Computed values

NiAgIn (F-43m) by TM → density of states within about 0.2 eV of the Fermi level 0.531 states/eV per atom, mean Fermi velocity 7.443 10⁵ m/s
MgO (magnesium oxide) (P3m1), sheared by +2.4% between the [1-100] and [11-20] axes by r2SCAN (remark: without LO-TO splitting) → highest zone-center phonon 685 cm-1 [measured: unstrained MgO (rocksalt, Fm-3m): highest zone-centre phonon 396 cm⁻¹ (single crystal, 300 K, infrared spectroscopic ellipsometry)]
VPt$_5$ (Cmmm) by HSEsol → density of states within about 0.2 eV of the Fermi level 0.585 states/eV per atom, spin polarisation near the Fermi level 23.91 %, largest spin moment on one atom 1.842 μB
Sc3Al3PNO6 (Cm) by MACE-MPA-0 (machine-learned potential) → volume 12.2 Å³/atom
Ti$_3$SSe$_5$ (P3m1) by r²SCAN+rVV10 → formation energy -1.36 eV/atom
InGaSb2 (C222) by MACE-MPA-0 (machine-learned potential) → volume 26.1 Å³/atom
Cs$_2$BaSrCl$_6$ (P4/m) by LDA → calculated band gap 4.65 eV
SiGeO$_4$ (P1) by HSE06 → calculated smallest direct gap 6.455 eV